Calculated properties

Zr4BN3 (#221) | PET-OMAD-S (machine-learned potential) (remark: without LO-TO splitting) | top zone-centre optical mode: 596 cm^-1
Ga2AlNSb2 (#44) | PET-MAD-S 1.6 (machine-learned potential) (remark: without LO-TO splitting) | top zone-centre optical mode: 537 cm^-1
Hf3NbPd8 (Immm) | PET-MAD-S 1.6 (machine-learned potential) (remark: without LO-TO splitting) | top zone-centre optical mode: 203 cm^-1
TiPd2Zn (P4/mmm) | PET-OMAD-S (machine-learned potential) (remark: without LO-TO splitting) | top zone-centre optical mode: 263 cm^-1
Ba2TiPbO6 (Fm-3m) | MACE-MPA-0 (machine-learned potential) (remark: without LO-TO splitting) | top zone-centre optical mode: 691 cm^-1
ε-Ag3Sn | PET-OMAD-S (machine-learned potential) (remark: without LO-TO splitting) | top zone-centre optical mode: 156 cm^-1
In2GaAlSe4 (#5) | r²SCAN (remark: without LO-TO splitting) | top zone-centre optical mode: 362 cm^-1
Hf2ZrSSe5 (#8), +2% biaxial strain parallel to (001), zero out-of-plane strain | MACE-MPA-0+D3(BJ) (machine-learned potential) (remark: without LO-TO splitting) | top zone-centre optical mode: 276 cm^-1
SrPt3Sn2 (#191) | HSEsol+SOC (remark: without LO-TO splitting) | top zone-centre optical mode: 211 cm^-1
CsKSe (P42/mmc), on the lattice of CsKS | HSE06 (remark: without LO-TO splitting) | top zone-centre optical mode: 135 cm^-1
ordered Mg0.5Hg0.5Te (#122) | r²SCAN (remark: without LO-TO splitting) | top zone-centre optical mode: 255 cm^-1
CdSnS3 (R-3), on the lattice of ZnSnS3 | r2SCAN+D3(BJ) (remark: without LO-TO splitting) | top zone-centre optical mode: 368 cm^-1
YPb2NbO6 (C2/m) | SevenNet-0 (machine-learned potential) (remark: without LO-TO splitting) | top zone-centre optical mode: 709 cm^-1
epsilon-indium(III) sulfide, shear strain of +1.5% between the [0001] and [1-100] directions | PBEsol (remark: without LO-TO splitting) | top zone-centre optical mode: 337 cm^-1; vs measured: unstrained In2S3 (beta, I41/amd): highest zone-centre phonon 368 cm⁻¹ (300 K, Raman)
Li2CdI4 (#121) | LDA+SOC (remark: without LO-TO splitting) | top zone-centre optical mode: 325 cm^-1
Pt3Ni2 (#12) | PET-OMat-S (machine-learned potential) (remark: without LO-TO splitting) | top zone-centre optical mode: 209 cm^-1